DFT results

| Crystal | Symmetry | Case | Method | Remark | Result | expt. |
|---|---|---|---|---|---|---|
| rock-salt yttrium arsenide | - | - | GGA-PBE | - | enthalpy of formation -1.57 eV per atom | formation enthalpy -77.4 kcal/mol, or -1.68 eV/atom (NaCl structure) |
| ReVTe$_4$ | P-6m2 | at p = 3 GPa | rVV10 | doubtful | total density of states (TDOS) at E$_F$ 0.762 states/eV per atom | - |
| intermetallic Er4FeGa12 | Im-3m | - | GGA-PBE | - | enthalpy of formation -0.51 eV per atom | - |
| Ge$_2$SiC | P-4m2 | ε$_{biax}$ = +2% in the (001) plane, all other strains zero | GGA-PBE | - | average DOS within approximately ±0.2 eV of the Fermi level 0.067 states/eV per atom; strain energy 9.338 meV/atom; mean in-plane stress (negative in compression) 4.273 GPa | - |
| Ti$_5$NbO$_{12}$ | C2/m | ε$_{biax}$ = -2.4% in the (001) plane, all other strains zero | GGA-PBEsol | - | mean nearest-neighbour (NN) spacing 1.920 Å; shortest O–neighbor distance in the first coordination shell 1.894 Å; longest O bond length in the first coordination shell 1.978 Å | - |
| Sn$_5$Ge$_2$Si$_5$ | P3m1 | - | GGA-PBEsol | doubtful: it includes the strain energy of another functional's geometry | enthalpy of formation 0.17 eV per atom | - |
| cubic barium stannate | Pm-3m | +1% isotropic strain within the (111) plane | rigid-ion Morse (force field) | - | mean atomic volume 14.2 Å3/atom | unstrained BaSnO3 (Pm-3m): volume 13.87 Å³/atom (diffraction) |
| Hg$_3$Cd$_3$S$_4$Se$_2$ | Cm | - | SevenNet-0 (machine-learned potential) | - | bulk modulus 47 GPa | - |
| Cs5Cl3Br2 | Cmmm | - | GGA-PBE | - | m$_e$* 0.33 m₀ | - |
| BiSbTe2 | P3m1 | -3.6% biaxial strain in the (0001) plane, other dimensions held | MACE-MPA-0+D3(BJ) (machine-learned potential) | - | lowest Γ-point phonon frequency excluding acoustic modes (imaginary reported as negative) 24.78 1/cm | - |
| rock-salt rubidium hydride | Fm-3m | -0.75% isotropic strain within the (001) plane | GGA-PBEsol | - | harmonic average of the effective mass of holes over crystal directions 0.800 m₀; strain energy 0.509 meV/atom; mean in-plane stress (negative in compression) -0.245 GPa | - |
| Ti$_2$N$_2$O | Cmc2$_1$ | - | GGA-PBEsol | - | bulk modulus 102 GPa | - |
| In$_7$Co$_4$Tb$_3$ | C2/m | - | GGA-PBE | - | unit-cell parameter a 15.84 Å; unit cell dimension b 4.544 Å; c lattice constant 10.42 Å; angle between the a and c axes of the conventional cell 129.4 degrees | - |
| ordered MgIn$_{0.5}$Ga$_{0.5}$AlO$_4$ | Pm | - | PBE0@PBE | - | calculated energy gap 4.94 eV | - |
| tungsten mononitride | P-6m2 | constrained to the NbN lattice | GGA-PBE | - | average DOS within approximately ±0.2 eV of the Fermi level 0.545 states/eV per atom; Fermi-surface average of v$_F$ 6.585 10⁵ m/s | - |
| WPbO$_5$ | Pc | - | GGA-PBE | - | calculated energy gap 0.26 eV | - |
| tungstenite (tungsten disulfide) | P6$_3$/mmc | - | r²SCAN+rVV10 | - | bulk modulus 60 GPa | bulk modulus 61 GPa |
| ordered In$_{0.5}$Ga$_{0.5}$Sb | R-3m | - | GGA-PBE | - | average DOS within approximately ±0.2 eV of the Fermi level 0.603 states/eV per atom; Fermi-surface average of v$_F$ 8.760 10⁵ m/s | - |
| ordered Si$_{0.5}$Sn$_{0.5}$ | P3m1 | - | GFN1-xTB (tight binding) | - | mean atomic volume 27.2 Å3/atom | - |
| MnLaF$_7$ | P2$_1$ | - | PBE+U | - | mean atomic volume 15.7 Å3/atom | - |
| Ga$_3$N$_2$P | P3m1 | - | GGA-PBE | - | average DOS within approximately ±0.4 eV of the Fermi level 0.055 states/eV per atom | - |
| shandite-type Pb$_2$Rh$_3$S$_2$ | - | -2% isotropic strain within the (0001) plane | LDA | - | calculated energy gap 0.00 eV | - |
| SrBaSbCl | P4/mmm | - | r²SCAN | - | mean atomic volume 37.2 Å3/atom | - |
| ordered In$_{0.5}$Al$_{0.5}$Sb | P3m1 | - | GGA-PBEsol | - | G$_{VRH}$ 24.05 GPa; modulus of elasticity (Hill average) 61.79 GPa; stiffness matrix element C11 82.90 GPa; stiffness matrix element C12 33.48 GPa; stiffness matrix element C13 24.96 GPa | - |
| ordered Hf$_{0.25}$Zr$_{0.5}$Ti$_{0.25}$O$_2$ | Cm | at p = 12 GPa | HSE | - | calculated energy gap 4.48 eV | - |
| CuNi$_2$Co | R3m | uniaxial [11-20] strain of +1.2% | GGA-PBEsol | - | net magnetic moment μ 0.70 μB/atom | - |
| silver chromite | C2/m | +0.75% isotropic strain within the (010) plane | GGA-PBEsol | - | unit-cell parameter a 5.020 Å; unit cell dimension b 2.949 Å; c lattice constant 6.480 Å; ρ$_{calc}$ 6.849 g/cm³; mean nearest-neighbour (NN) spacing 2.010 Å; shortest Cr–neighbor distance in the first coordination shell 1.974 Å | unstrained AgCrO2 (R-3m): density 6850 kg/m³ |
| Cd$_2$BaS$_3$ | Cmmm | - | PBE+D3 | - | mean atomic volume 28.1 Å3/atom | - |
| MoNbSeTe3 | P3m1 | on the lattice of MoVSeTe3 | rev-vdW-DF2 | - | calculated energy gap 0.00 eV | - |
| silica | P6$_3$22 | +2.4% isotropic strain within the (0001) plane | Tersoff (force field) | without LO-TO splitting | highest-frequency Γ mode without LO–TO splitting 1224 1/cm | unstrained SiO2 (rutile (stishovite), P42/mnm): highest zone-centre phonon 967 cm⁻¹ (Raman scattering) |
| HfSiO4 | Cmmm | - | PBE0@PBE | - | calculated smallest valence-to-conduction band gap at the same k-point 4.436 eV | - |
| InCsO$_2$ | P6$_3$/mmc | at p = 16 GPa | LDA | - | mean atomic volume 14.3 Å3/atom | - |